DFT results

In experiments on CaTe (Fm-3m), the bulk modulus is 42 GPa (powder).
Task: estimate the r2SCAN result for NaCl-type calcium monotelluride.
Answer: bulk elastic modulus 40 GPa

Q: What does r2SCAN give for PrIr2B2 (Fddd)?
A: The volume is 15.1 Å³/atom.

Task: estimate the r2SCAN result for Sr₂Ir₃O₈(100) surface (C2/m, monoclinic).
Answer: H₂O adsorption energy at a metal or metalloid cation site -0.98 eV, NH₃ adsorption energy at a metal or metalloid cation site -0.94 eV and adsorption energy difference (H₂O minus NH₃) at a metal or metalloid cation site -0.04 eV

Q: What does r2SCAN give for Co₃Ga (P6₃/mmc, hexagonal)?
A: The volume is 11.4 Å³/atom.

Task: estimate the r2SCAN+rVV10 result for a neutral v_S center in HgCd₄S₅ (R3m, rhombohedral) (S-rich).
Answer: formation energy 1.60 eV

Q: What does r2SCAN+rVV10 give for a neutral v_Cd center in Cd₄ZnTe₅ (I4̄, tetragonal)?
A: The vacancy-induced change in total magnetic moment is 0.00 μ_B.

Q: What does r2SCAN give for Mg₂CdZnSe₄(103) surface (I4̄2m, tetragonal)?
A: The surface energy is 0.59 J/m^2.

Task: estimate the r2SCAN+rVV10 result for the (20-1) surface of In31HfTe16S32 (P1) (remark: may be polar).
Answer: surface energy 0.52 J/m^2

Task: estimate the r2SCAN, against HSE06's band edges result for an Oᵢ center in Ca₃MgO₄ (Cmmm, orthorhombic).
Answer: donor level below the CBM 5.47 eV, acceptor charge transition level referenced to the VBM 3.11 eV and depth of the deepest CTL from the closest band edge 2.50 eV

Task: estimate the r2SCAN result for Hf₆CO(112̄2) surface (P3̄1c, trigonal).
Answer: work function 3.91 eV

Task: estimate the r2SCAN result for SrAg₂GeS₄ (I4̄2m, tetragonal).
Answer: total magnetic moment per atom 0.00 μ_B/atom

Experiment gives Mg (P63/mmc) a mean surface energy of 0.79 J/m².
Task: estimate the r2SCAN+rVV10 result for a (520) slab of elemental magnesium (Mg) (P4₁32, cubic).
Answer: surface energy 0.83 J/m^2

Q: What does r2SCAN give for CaGa₂Ge₂O₈ (C2/c, monoclinic)?
A: The formation enthalpy is -2.16 eV per atom.

Q: What does r2SCAN+rVV10 give for Cu₂SiTe₂Se(010) surface (Imm2, orthorhombic)?
A: The surface energy is 0.42 J/m^2.

Q: What does r2SCAN give for strontium thioindate (SrIn₂S₄) (Imma, orthorhombic)?
A: The total magnetic moment per atom is 0.00 μ_B/atom.

Task: estimate the r2SCAN result for BaPdTl(001) surface (Pbcm, orthorhombic).
Answer: surface energy 0.53 J/m^2